First-principles data

With PBE, we obtain for Zr₂FeAl (Pbcm) a largest spin moment on one atom of 1.440 μB.

Experimentally, Ba2MnMoO6 (Fm-3m) has an ordered moment of 4.04 μB (cubic rock-salt-ordered double perovskite, powder, for Mn, neutron diffraction). With r²SCAN, we obtain for double perovskite Ba2MnMoO6 (Fm-3m) a largest spin moment on one atom of 4.456 μB.

With PBE+U, we obtain for K₂GdCdSb₂ (Pmc2₁) a largest spin moment on one atom of 7.030 μB.

With PBE+U, we obtain for KMnVO₄ (Pnma) a largest spin moment on one atom of 4.610 μB.